| Crystal | Symmetry | Case | Functional | Remark | Result | experiment |
|---|---|---|---|---|---|---|
| Ge₂SiP₃ | Cm, monoclinic | - | LDA | doubtful: the gap is so narrow that the bands may be inverted | effective mass of electrons 0.26 m_e | - |
| hafnium titanium carbide (Hf₂TiC₃) | P3̄m1, trigonal | (101̄0) slab, t_film = 11.1 Å | PBEsol | - | work function 3.63 eV | - |
| cadmium mercury selenide (CdHgSe₂) | P3m1, trigonal | (112̄0) slab, t_film = 4.3 Å | PW91 | - | calculated minimum vertical band gap 2.069 eV | - |
| fcc Cu | - | - | PBE | - | density of states N(E) averaged over approximately EF ± 0.2 eV 0.300 states/eV per atom; Fermi-surface average of vF 10.88 10⁵ m/s | - |
| Ga₄SbP₃ | P4̄3m, cubic | - | PBE | - | formation energy referenced to the F4̄3m phases of GaSb and GaP 55.42 meV per atom | - |
| NiGaS₂Br₂ | Pmm2, orthorhombic | 2D form, 1L | LDA | doubtful | net spin moment 0.01 Bohr magnetons per atom | - |
| Mo-Ru-Al compound MoRuAl₄ | Cmmm, orthorhombic | (100) slab, t_film = 6.8 Å | PBE | - | surface energy 1.54 J/m^2 | - |
| B1 LiBr | - | - | PET-MAD-S 1.6 (machine-learned potential) | - | atomic volume 20.5 Å^3/atom | volume = 20.81 Å³/atom (diffraction) |
| cubic perovskite CsCaF3 | Pm-3m | neutral O interstitial, 35-atom cell | PBE | - | max. displacement of host atoms 0.924 Å | - |
| YPbPS | - | (110)-oriented slab, roughly 12 angstroms thick, using the ordered phase's crystallographic axes, outermost yttrium atoms replaced by bismuth | HSE06 | - | calculated energy gap 0.18 eV | - |
| Sc2CO | R-3m | - | PBEsol | - | density of states N(E) averaged over approximately EF ± 0.4 eV 0.143 states/eV per atom | - |
| Al₂SbP | R3m, rhombohedral | - | PBE+D2 | doubtful: it includes the strain energy of another functional's geometry | formation energy from the elements -0.29 eV/atom | - |